Calculated properties

Experimentally, CrOCl (Pmmn) has a bulk modulus of 29 GPa (orthorhombic FeOCl-type layered ambient phase, single crystal, single-crystal x-ray diffraction in diamond anvil cell). vdW-DF3-opt2, Reuss's bound, as under hydrostatic pressure predicts that CrOCl [Pmmn] has a bulk modulus of 30 GPa.
vdW-DF-cx predicts that Ba2B10O17 [P-1] has a formation energy from the elements of -2.7 eV/atom.
Experimentally, In2BP3O12 (P63/m) has a volume of 12.42 Å³/atom (293 K, diffraction). RPBE gives In2BP3O12 [P63/m] a V/N of 14 Å³ per atom.
Experimentally, LaAl2 (Fd-3m) has a = 8.18 Å (C15 (Cu2Mg type), diffraction). BLYP gives cubic Laves phase LaAl2 [Fd-3m] a lattice constant a of 8.289 Å.